Calculated properties

We ran HISS+SOC on tetragonal Cs2SeF4Cl2 (I4/m, no. 87) and found that its theoretical smallest direct gap is 4.314 eV and its hole mass (harmonic mean over directions) is 3.403 m_e.
We ran HSE on a (11-20) slab of rhombohedral NaLuSe2 (sodium lutetium selenide) (R-3m, no. 166) (t_film = 10.0 Å) and found that its theoretical smallest direct gap is 2.628 eV.
When a two-dimensional crystal of monoclinic HfSSe (C2/m, no. 12) (layer number N = 1) is calculated with r²SCAN+D3(BJ), the theoretical smallest direct gap is 1.131 eV.
When a (010) film of Ag2AlF5 (about 14 Å thick (on the ordered crystal's own axes)) is calculated with HSE, the theoretical smallest direct gap is 2.797 eV.
We ran optPBE-vdW on WMo4Se10 (Cm) and found that its theoretical smallest direct gap is 1.417 eV. In the lab, Mo0.8W0.2Se2 (alloy, P63/mmc) shows a smallest direct gap of 1.55 eV (single crystal, 300 K, A exciton transition energy, exciton binding not added, piezoreflectance).
When a (001) slab of tetragonal CdSe (cadmium selenide) (P42/mnm, no. 136) (t_film = 4.3 Å) is calculated with r²SCAN, the theoretical smallest direct gap is 2.762 eV. In experiments on bulk CdSe (P63mc), the band gap is 1.7 eV (300 K).
When the (11-20) surface of Rb3K2AgSb2 (R-3m) (9.1 Å film) is calculated with GGA-PBEsol (remark: doubtful: the gap is so narrow that the bands may be crossed or inverted), the theoretical smallest direct gap is 0.097 eV.
We ran HSE12 on a two-dimensional crystal of monoclinic Ge2SSe (P21/c, no. 14) (2 ML) and found that its theoretical smallest direct gap is 2.200 eV. As measured, bulk Ge2SSe (alloy, Pnma) has a smallest direct gap of 1.38 eV (polarised absorption and photoreflectance).
When a (110) slab of monoclinic ScMoO4F (C2/m, no. 12) (t_film = 10.5 Å) is calculated with MS0, the theoretical smallest direct gap is 4.121 eV.
When a two-dimensional crystal of monoclinic PtNiS4 (platinum nickel sulfide) (P2/m, no. 10) (layer number N = 1) is calculated with rev-vdW-DF2, the theoretical smallest direct gap is 0.729 eV.
When a two-dimensional crystal of monoclinic HfTiSe4 (hafnium titanium selenide) (C2/m, no. 12) (layer number N = 1) is calculated with r²SCAN+D3(BJ), the theoretical smallest direct gap is 0.202 eV.
We ran HSE on a (11-20) slab of trigonal CaMg5P4 (calcium magnesium phosphide) (P-3m1, no. 164) (t_film = 6.3 Å) and found that its theoretical smallest direct gap is 1.678 eV.
We ran HSE on a (111) slab of cubic RaF2 (radium fluoride) (Fm-3m, no. 225) (t_film = 11.0 Å) and found that its theoretical smallest direct gap is 7.453 eV.
We ran HSE on tetragonal Ca4PbTe5 (calcium lead telluride) (I4/mmm, no. 139) and found that its theoretical smallest direct gap is 1.750 eV.
We ran GW (G0W0 from r²SCAN) on trigonal SrAlSiH (P3m1, no. 156) and found that its theoretical smallest direct gap is 1.843 eV.
When monoclinic Mg2Cd2S3Se (Cm, no. 8) is calculated with sX-LDA, the theoretical smallest direct gap is 2.341 eV.